| Crystal | Symmetry | System | Theory | Remark | Result | measured |
|---|---|---|---|---|---|---|
| Br3Cu2 | R-3c, No. 167 | - | HSEsol | - | max. atomic spin moment m_s 0.262 Bohr magnetons | - |
| cadmium chromium sulfide thiospinel | - | ferromagnetic | PBEsol+U | - | max. atomic spin moment m_s 3.161 Bohr magnetons | CdCr2S4 (normal cubic spinel, Fd-3m): ordered moment 3 μB (single crystal, for Cr, 2 K, SQUID magnetometry) |
| ilmenite CoSnO3 | R-3 | on the lattice of MnSnO3 | DFT-PBEsol | - | max. atomic spin moment m_s 2.515 Bohr magnetons | - |
| CrPSe4 | - | sheet | MS2 | - | max. atomic spin moment m_s 2.651 Bohr magnetons | - |
| FeLa2BiO6 | R-3 | +1.6% uniaxial strain along [1-100], other dimensions held | DFT-PBEsol | - | max. atomic spin moment m_s 3.753 Bohr magnetons; strain energy E_s 2.534 meV/atom; stress along the uniaxial loading direction (positive for tension) 3.642 GPa | - |
| MnFePtNi9 | Amm2 | +2.4% biaxial strain in the (001) plane | DFT-PBEsol | - | max. atomic spin moment m_s 3.310 Bohr magnetons; average in-plane stress (tensile positive) 8.884 GPa | - |
| CoNa2O6S2 | C2/m, No. 12 | - | DFT (r2SCAN) | - | max. atomic spin moment m_s 2.710 Bohr magnetons | - |
| C7Cr2Sc5 | Cmmm, No. 65 | - | DFT-PBE | - | max. atomic spin moment m_s 0.000 Bohr magnetons | - |
| manganese phosphorus trisulfide | C2/m, No. 12 | - | HSEsol | not the ground state | max. atomic spin moment m_s 4.463 Bohr magnetons | ordered moment 4.43 μB (monoclinic layered, antiferromagnetic, for Mn, neutron powder diffraction) |
| LiNaNi2O3 | P212121, No. 19 | - | DFT (r2SCAN) | - | max. atomic spin moment m_s 1.570 Bohr magnetons | - |
| Cr2Fe3O8 | Cmce, No. 64 | - | PBE+U | - | max. atomic spin moment m_s 4.260 Bohr magnetons | - |
| AgEuHfWO6 | F-43m | - | DFT (r2SCAN) | - | max. atomic spin moment m_s 6.515 Bohr magnetons | - |
| Ni4P4Ta5 | I4/m, No. 87 | - | DFT-PBE | - | max. atomic spin moment m_s 0.000 Bohr magnetons | - |
| Rb2KFe2O4 | Cmcm | - | PBE+U | - | max. atomic spin moment m_s 3.710 Bohr magnetons | - |
| europium(II) carbonate | R3m, No. 160 | - | DFT-PBE | - | max. atomic spin moment m_s 6.659 Bohr magnetons | - |
| La2Mn2O3Se2 | I4/mmm, No. 139 | - | PBE+U | - | max. atomic spin moment m_s 4.521 Bohr magnetons | ordered moment 4.223 μB (for Mn, 12 K, time-of-flight neutron powder diffraction) |
| Ge6Ni6Zr | P6/mmm, No. 191 | - | DFT-PBE | - | max. atomic spin moment m_s 0.000 Bohr magnetons | - |
| F18Ge2MnTl6 | P-3m1, No. 164 | - | DFT (r2SCAN) | - | max. atomic spin moment m_s 2.810 Bohr magnetons | - |
| LaMnO3Rb | C2/m, No. 12 | - | PBE+U | - | max. atomic spin moment m_s 4.470 Bohr magnetons | - |
| BiMn2O6Sb | R3, No. 146 | - | hybrid DFT (HSE06) | - | max. atomic spin moment m_s 4.051 Bohr magnetons | - |
| chromium(II) iodide | P21, No. 4 | +1.5% (010) biaxial strain | PBE+D3(BJ) | - | max. atomic spin moment m_s 3.624 Bohr magnetons; strain energy E_s 2.194 meV/atom; average in-plane stress (tensile positive) 0.769 GPa | unstrained CrI2 (Cmc21): ordered moment 2.95 μB (for Cr, 8 K, time-of-flight neutron powder diffraction) |
| PVO4 | Cmmm | +1.2% biaxial strain in the (001) plane | DFT (r2SCAN) | - | max. atomic spin moment m_s 1.298 Bohr magnetons | unstrained PVO4 (Cmcm): ordered moment 0.8 μB (for V, 2 K, neutron powder diffraction) |
| La2AlNiO6 | P4/mmm | -1% biaxial strain in the (001) plane | DFT (r2SCAN) | doubtful | max. atomic spin moment m_s 0.475 Bohr magnetons | - |
| Br3CsV | P63/mmc, No. 194 | +3% (10-10) biaxial strain | DFT (r2SCAN) | not the ground state | max. atomic spin moment m_s 2.590 Bohr magnetons; strain energy E_s 6.269 meV/atom; average in-plane stress (tensile positive) 0.963 GPa | unstrained Br3CsV (CsNiCl3 type, P63/mmc): ordered moment 1.87 μB (for V, neutron diffraction) |